| Crystal | Symmetry | System | Theory | Result | experiment |
|---|---|---|---|---|---|
| BaBe2N2 | I4/mcm | - | MN12-SX | calculated direct band gap 2.165 eV | - |
| ordered Ga0.625Al0.375Sb0.5As0.5 | Amm2 | -3% [100] uniaxial strain | HSE06 | calculated direct band gap 0.771 eV | - |
| CuAu-ordered copper aluminium disulphide | - | - | r2SCAN | calculated direct band gap 1.992 eV | CuAlS2 (I-42d): band gap = 3.55 eV (as the free exciton's energy, at 10 or 77 K, by photoluminescence, on a single crystal) |
| MgIn2S4 (magnesium thioindate) | P-42m | at the lattice parameters of MgIn2Se4 | r2SCAN | calculated direct band gap 1.800 eV | - |
| rock-salt ZnO | Fm-3m | +0.75% uniaxial strain along [001] | DD-RSH-CAM | calculated direct band gap 4.565 eV | unstrained ZnO (wurtzite, P63mc): band gap = 3.2 eV |
| Fr2AgAsCl6 | Fm-3m | +2.4% biaxial strain in (001), no Poisson relaxation | HSE06 | calculated direct band gap 3.280 eV | - |
| 2H-tungsten(IV) selenide | P6_3/mmc | under +2.25% shear between [1-100] and [11-20] | HSE06+D3 | calculated direct band gap 2.037 eV; elastic strain energy 2.758 meV/atom; τ 1.944 GPa | WSe2 (P63/mmc): smallest direct gap = 1.69 eV (as the energy of the A exciton, extrapolated to 0 K, by reflectance contrast spectroscopy, on a flake 20 nm thick) |
| Ca6SeS5 | P-62m | - | LDA | calculated direct band gap 2.327 eV | - |
| HgZnTe2 | P-4m2 | -1.5% biaxial strain in the (001) plane | SOGGA11-X | calculated direct band gap 2.518 eV | - |
| InAl2N3 | Imm2 | (010) in-plane biaxial strain of -0.5% | GAM | calculated direct band gap 1.803 eV | - |
| antifluorite dimagnesium silicide | - | - | B3LYP | calculated direct band gap 2.982 eV | smallest direct gap = 2.1 eV (fluorite, Γ15 to Γ1 transition, from optical spectra) |
| orthorhombic tin(II) selenide | Pnma | -0.8% [100] uniaxial strain | evGW@r2SCAN | calculated direct band gap 1.347 eV | unstrained SnSe (orthorhombic layered, Pnma): smallest direct gap = 1.06 eV (single crystal, 300 K, spectroscopic ellipsometry) |
| 2H-gallium monosulfide | - | +2.25% [0001] uniaxial strain | DD-r2SCANH | calculated direct band gap 3.332 eV | unstrained GaS (hexagonal layered, P63/mmc): smallest direct gap = 3.1 eV |
| ScInN2 | P4/nmm | +1.5% biaxial strain in the (001) plane | TPSSh | calculated direct band gap 1.374 eV | - |
| ordered Cs1.5K0.5PtH2 | P-4m2 | at the lattice parameters of KRb3Pt2H4 | DD-r2SCANH | calculated direct band gap 3.770 eV | - |
| ordered MgS0.5Se0.5 | P-4m2 | - | DD-RSH-CAM | calculated direct band gap 4.575 eV | - |